First-principles data

compound  symmetry  system  method  remark  highest-frequency Γ mode without LO–TO splitting [1/cm]  measured
BCT-zinc oxide  -  uniaxial [100] strain of -2.25%, laterally clamped  PET-OMat-S (machine-learned potential)  without LO-TO splitting  565  ZnO (P63mc): highest zone-centre phonon = 552 cm⁻¹ (the silent B1 mode, at 10 K, by inelastic neutron scattering, on a single crystal)
thorium dioxide  Pnma  -  PBEsol  without LO-TO splitting  595  ThO2 (Fm-3m): highest zone-centre phonon = 466 cm⁻¹ (by Raman spectroscopy, on a single crystal)
In3SbP2  I-4m2  -0.5% biaxial strain in the (110) plane  r2SCAN  without LO-TO splitting  304  In3SbP2 (alloy, F-43m): highest zone-centre phonon = 295 cm⁻¹ (film, room-temperature Raman scattering)
HfTaNbC₃ (hafnium tantalum niobium carbide)  P3m1  -  MACE-MPA-0 (machine-learned potential)  without LO-TO splitting  637  -
zinc-blende Si₀.₅Ge₀.₅  -  under an applied pressure of 2 GPa  revTPSS  without LO-TO splitting  419  Si0.5Ge0.5 (diamond-type random alloy, Fd-3m): highest zone-centre phonon = 490 cm⁻¹ (film, 300 K, Raman scattering)
KLaTi₂O₆ (potassium lanthanum titanium oxide)  Amm2  under biaxial strain of +1% in the (001) plane, other dimensions fixed  PBEsol  without LO-TO splitting  701  -
gallium arsenide  -  -  optB88-vdW  without LO-TO splitting  252  highest zone-centre phonon = 267.5 cm⁻¹ (zone-centre TO phonon)
HgTe  P3221  -  r2SCAN+rVV10  without LO-TO splitting  172  HgTe (zinc blende, F-43m): highest zone-centre phonon = 116 cm⁻¹ (film, 1.5 K, resonant Raman scattering)
cubic silver oxide  Pn3̄m  -  r2SCAN  without LO-TO splitting  550  highest zone-centre phonon = 540 cm⁻¹ (powder, 300 K, far-infrared absorption)
Hg₄Zn₂Se₃Te₃  Pm  -  PET-OMat-S (machine-learned potential)  without LO-TO splitting  186  -
YScInN₃ (yttrium scandium indium nitride)  P3m1  -  PET-OMAD-S (machine-learned potential)  without LO-TO splitting  600  -
Ga4TeSeS2  P3m1  -1% uniaxial strain along [1-100]  PBE+D3(BJ)  without LO-TO splitting  336  -
ZrTi3O8  P2  at 5 GPa  rigid-ion Morse (force field)  without LO-TO splitting  907  -
Si₃C₅  P4̄3m  -0.75% (001) biaxial strain  SevenNet-l3i5 (machine-learned potential)  without LO-TO splitting  858  -
tetragonal perovskite potassium niobate  -  -  PET-MAD-S 1.6 (machine-learned potential)  without LO-TO splitting  604  KNbO3 (orthorhombic perovskite, Amm2): highest zone-centre phonon = 600 cm⁻¹ (ceramic, 300 K, Raman)
CaMgZn₄As₄ (calcium magnesium zinc arsenide)  P2/m  -1.2% (001) biaxial strain  PET-OMAD-S (machine-learned potential)  without LO-TO splitting  243  -